Computed values

FeRu (P4/mmm) / GGA-PBEsol (remark: doubtful) / density of states within about 0.2 eV of the Fermi energy 1.347 states/eV per atom / average electron speed at the Fermi level 4.440 10⁵ m/s
TiWCN (P3) / PW91 (remark: doubtful: it includes the strain energy of another functional's geometry) / formation enthalpy -0.7 eV/atom
KBSi2O6 (P212121) / HSE06@PBE / theoretical VBM–CBM gap 7.4 eV
TaCoNiSi2 (I-4m2) / SevenNet-0 (machine-learned potential) (remark: doubtful: it relaxed to a cell whose proportions differ from the given one's by over 8%; without LO-TO splitting) / ω_max(Γ) 510 cm-1
ScSbSeTe2, sheet, +1% biaxial strain in its plane / HSE (remark: doubtful) / conduction band minimum below the vacuum level 4.1 eV
ordered In0.625Ga0.375Te (C2, no. 5), [100]–[010] shear strain: +1.5% / GGA-PBEsol / theoretical VBM–CBM gap 0.0 eV
ordered Hf0.75Zr0.25O2 (Amm2, no. 38), uniaxial [001] strain of +3% / DFT-LDA / theoretical lowest direct band-gap energy E_dir 4.438 eV
AlNaCs2F6 (Fm-3m, no. 225), fixed Cs2NaFeF6 cell / DFT-LDA (remark: doubtful) / directionally averaged hole effective mass (harmonic mean) 3.476 m₀
MoReTe4, sheet / GGA-PBEsol / work function φ 4.4 eV
ordered Sc0.5In0.5N (P4/mmm, no. 123), uniaxial [001] strain of +0.5% / GW (G0W0 from PBE) / theoretical VBM–CBM gap 1.4 eV
Al2BiLaO6 (P4/mmm, no. 123) / SevenNet-l3i5+D3(BJ) (machine-learned potential) / formation enthalpy -2.8 eV/atom
anti-CdCl2-type Cs2O, biaxially strained by -2.25% in the (0001) plane / GGA-PBEsol (remark: without LO-TO splitting) / ω_max(Γ) 306 cm-1
Ge3Si (P-4m2), -1% biaxial strain in the (100) plane / Tersoff (force field) / lowest optical phonon frequency at Γ (imaginary shown as negative) 167.8 cm-1
MgCdZn2O4 (Amm2), +0.75% shear strain between [001] and [010] / GGA-PBEsol / strain energy 0.034 meV atom⁻¹ / shear stress 0.112 GPa
Na2LiSbI6 (P4/m, no. 83) / GGA-PBE / B_0 13 GPa
NbP (P-6m2, no. 187) / DFT-LDA / formation enthalpy -1.1 eV/atom
ordered Ba0.5Sr0.5HfO3 (P4/mmm, no. 123) / r2SCAN+rVV10 / theoretical VBM–CBM gap 4.2 eV
LiIrIn2 (Fm-3m) / DFT-LDA / V/N 16 Å^3/atom [experiment: volume = 16.88 Å³/atom (diffraction)]
rock-salt BiSc (Fm-3m, no. 225) / GGA-PBE / second-order elastic constant C44 20.26 GPa / VRH Poisson's ratio 0.278 / longitudinal sound speed in the polycrystalline material 3.602 km/s / polycrystalline shear wave velocity 1.998 km/s / Debye temperature Θ_D from the average sound velocity 219.7 K
ZrTaSe4 (P2/m, no. 10) / GGA-PBEsol (remark: doubtful: it includes the strain energy of another functional's geometry) / formation enthalpy -1.1 eV/atom
Al2LuLaO6 (Pmma, no. 51), biaxially strained by -1.2% in the (010) plane / PBE+D3(BJ) / directionally averaged hole effective mass (harmonic mean) 1.459 m₀
MoSnSe4 (P3m1, no. 156) / vdW-DF-C09 / formation enthalpy -0.3 eV/atom
ordered Hf0.5Ti0.5N (P3m1, no. 156), uniaxial strain ∥ [1-100]: +1%, transverse dimensions constant / MACE-MPA-0 (machine-learned potential) / strain energy 1.472 meV atom⁻¹ / tension-positive uniaxial stress 4.374 GPa
rock-salt PbTe (Fm-3m) / PET-OMAD-S (machine-learned potential) / V/N 33 Å^3/atom [experiment: volume = 33.61 Å³/atom (298 K, diffraction)]
W3NbSSe7 (P3m1, no. 156), uniaxial [1-100] strain of -1% / PBE+D3(BJ) / unit-cell parameter a 3.274 Å / cell length c 25.29 Å / mass density 8.641 g/cm^3 / mean nearest-neighbour distance 2.522 Å / min. W–1NN distance 2.421 Å / longest W–X distance (X = first-shell neighbor) 2.547 Å
InGaSe2Te (R3m) / PBE+D3(BJ) / unit-cell parameter a 3.974 Å / cell length c 26.98 Å / mass density 6.347 g/cm^3 / mean nearest-neighbour distance 2.726 Å
AlGaInSb3 (P3m1, no. 156) / GGA-PBE / B_0 43 GPa
Ru5GeSi2 (P2/m), -2% biaxial strain in the (100) plane / MACE-MPA-0 (machine-learned potential) / V/N 13 Å^3/atom
ordered In0.75Al0.25P0.5Sb0.5 (R3m, no. 160), uniaxial [11-20] strain of +0.5% / GGA-PBE / V/N 30 Å^3/atom
ordered GaP0.4As0.4Sb0.2 (Imm2, no. 44) / HSE06+D3(BJ) / theoretical VBM–CBM gap 1.3 eV
AuLi5Cl6 (R3), +2.4% uniaxial strain along [0001], other dimensions held / PBE0@PBE / theoretical lowest direct band-gap energy E_dir 4.783 eV
Al3SbAs2 (P3m1, no. 156), [11-20]–[1-100] shear strain: +4.5% / GGA-PBE / strain energy 6.175 meV atom⁻¹ / shear stress 1.708 GPa